{"formula": "ferroelectric lithium tantalate", "sg": "R3c", "case": "neutral Li on the Ta site, supercell size: 40 atoms", "xc": "optB88-vdW", "calculated widest gap near the Fermi level [eV]": 2.788, "calculated gap between filled and empty levels [eV]": 0.000, "observed": "undoped LiTaO3 (R3c): band gap 4.7 eV"}
{"formula": "ordered SnS1.5Se0.5", "sg": "Ima2", "case": "neutral S vacancy (site 2 of 2), supercell size: 24 atoms", "xc": "GGA-PBE", "calculated widest gap near the Fermi level [eV]": 0.393, "calculated gap between filled and empty levels [eV]": 0.393}
{"formula": "ordered W0.5Mo0.5S2", "sg": "P-3m1", "xc": "HSEsol", "calculated widest gap near the Fermi level [eV]": 1.317, "calculated gap between filled and empty levels [eV]": 1.317, "observed": "W0.5Mo0.5S2 (alloy, P63/mmc): band gap 1.4 eV (photoluminescence at ambient conditions)"}
{"formula": "SiSn", "sg": "P3m1", "xc": "r²SCANh", "calculated widest gap near the Fermi level [eV]": 1.110, "calculated gap between filled and empty levels [eV]": 1.110}
{"formula": "PbMgSeTe", "sg": "R3m", "xc": "r2SCAN meta-GGA", "calculated widest gap near the Fermi level [eV]": 0.872, "calculated gap between filled and empty levels [eV]": 0.872}
{"formula": "Zn2SSe", "sg": "P3m1", "case": "neutral S vacancy (site 1 of 3), 36-atom cell", "xc": "GGA-PBE", "calculated widest gap near the Fermi level [eV]": 1.395, "calculated gap between filled and empty levels [eV]": 1.395}
{"formula": "CaCdF4", "sg": "P4/mmm", "case": "Y substitutional on Cd, 1 out of 4", "xc": "GGA-PBE", "calculated widest gap near the Fermi level [eV]": 4.044, "calculated gap between filled and empty levels [eV]": 0.000}
{"formula": "ordered Hf0.75Ti0.25O2", "sg": "Fmm2", "case": "Ta substitutional on Hf (4-fold site), 1 out of 6", "xc": "GGA-PBEsol", "calculated widest gap near the Fermi level [eV]": 3.324, "calculated gap between filled and empty levels [eV]": 0.000}
{"formula": "MgCdS2", "sg": "P3m1", "case": "Te substituting for S (next to 1 Cd and 3 Mg), 1 in 18", "xc": "HSE06@PBE", "calculated widest gap near the Fermi level [eV]": 2.878, "calculated gap between filled and empty levels [eV]": 2.878}
{"formula": "Cd5S2SeTe2", "sg": "Cm", "case": "neutral S vacancy (site 1 of 2), 30-atom cell", "xc": "GGA-PBEsol", "calculated widest gap near the Fermi level [eV]": 0.281, "calculated gap between filled and empty levels [eV]": 0.281}
{"formula": "ordered InP0.5As0.5", "sg": "P-4m2", "case": "neutral As on the P site, supercell size: 32 atoms", "xc": "HSE06 hybrid DFT", "calculated widest gap near the Fermi level [eV]": 1.012, "calculated gap between filled and empty levels [eV]": 1.012}
{"formula": "CdZn3O4", "sg": "P3m1", "case": "neutral Cd vacancy, 32-atom cell", "xc": "revPBE+D3(BJ)", "calculated widest gap near the Fermi level [eV]": 0.605, "calculated gap between filled and empty levels [eV]": 0.000, "observed": "CdZn3O4 (alloy, P63mc): band gap 2.46 eV (film, near-band-edge luminescence)"}
{"formula": "M'-YTaO4", "sg": "P2/c", "case": "neutral Y vacancy, 24-atom cell", "xc": "HSE06@PBE", "calculated widest gap near the Fermi level [eV]": 3.353, "calculated gap between filled and empty levels [eV]": 1.635, "net spin moment of the cell [μB]": 3, "largest spin moment on one atom [μB]": 0.324, "observed": "undoped YTaO4 (P2/c): band gap 5.1 eV (powder, absorption edge and luminescence excitation)"}
{"formula": "ordered Bi2Se1.5Te1.5", "sg": "Cm", "xc": "HSEsol", "calculated widest gap near the Fermi level [eV]": 0.578, "calculated gap between filled and empty levels [eV]": 0.578}
{"formula": "Rh2O3 (rhodium(III) oxide)", "sg": "R-3c", "xc": "optB88-vdW", "calculated widest gap near the Fermi level [eV]": 0.681, "calculated gap between filled and empty levels [eV]": 0.681, "observed": "band gap 1.4 eV (I)"}
{"formula": "Sc2AlN3", "sg": "Immm", "case": "Hg substitutional on Al, -1.5% biaxial strain in the (001) plane (cubic {110}), 1 in 5 substituted", "xc": "optB88-vdW", "remark": "doubtful: a missing or small moment may come from starting with too little spin, or none", "calculated widest gap near the Fermi level [eV]": 0.568, "calculated gap between filled and empty levels [eV]": 0.000}
{"formula": "CdSnO3", "sg": "C2/m", "case": "neutral Sn-on-Cd antisite, 30-atom cell", "xc": "rSCAN", "remark": "doubtful", "calculated widest gap near the Fermi level [eV]": 0.797, "observed": "undoped CdSnO3 (perovskite): band gap 3.0 eV"}
{"formula": "Mg2Zn3O5", "sg": "R-3m", "xc": "r2SCAN meta-GGA", "calculated widest gap near the Fermi level [eV]": 2.820, "calculated gap between filled and empty levels [eV]": 2.820, "observed": "Zn0.6Mg0.4O (alloy, wurtzite, P63mc): optical gap 4.35 eV (film, 298 K, approximate, excitonic absorption edge, barrier layers, optical transmittance)"}
{"formula": "Ga7AlAs8", "sg": "Pm", "xc": "HSE06@PBE", "calculated widest gap near the Fermi level [eV]": 1.326, "calculated gap between filled and empty levels [eV]": 1.326}
{"formula": "wurtzite cadmium sulphide", "sg": "P6_3mc", "case": "neutral native Cd interstitial, supercell size: 36 atoms", "xc": "HSE06 hybrid DFT", "calculated widest gap near the Fermi level [eV]": 1.150, "largest spin moment on one atom [μB]": 0.000, "observed": "undoped CdS (wurtzite, P63mc): band gap 2.5 eV (bulk)"}
{"formula": "Hg4TiGeSe8", "sg": "C2", "case": "neutral Hg vacancy (site 2 of 3), supercell size: 28 atoms", "xc": "DFT-LDA", "calculated widest gap near the Fermi level [eV]": 0.572, "calculated gap between filled and empty levels [eV]": 0.572}
{"formula": "Ag3Cu5O4", "sg": "Cm", "case": "neutral O vacancy (next to 4 Cu), 24-atom cell", "xc": "HSE06 hybrid DFT", "calculated widest gap near the Fermi level [eV]": 1.568, "calculated gap between filled and empty levels [eV]": 1.568}
{"formula": "Zn3InGaO6", "sg": "R3m", "case": "Cd substitutional on In, 1 out of 4", "xc": "r2SCAN meta-GGA", "remark": "doubtful: the moment doesn't fit the electron count, so bands are partly filled on this k-mesh", "calculated widest gap near the Fermi level [eV]": 1.503, "calculated gap between filled and empty levels [eV]": 0.000, "observed": "Zn3InGaO6 (amorphous): optical gap 2.95 eV (298 K, nominal target composition, film Zn content differs, Tauc plot)"}
{"formula": "calcite-type gallium borate", "case": "neutral O vacancy, supercell size: 40 atoms", "xc": "GGA-PBEsol", "calculated widest gap near the Fermi level [eV]": 3.046, "calculated gap between filled and empty levels [eV]": 3.046}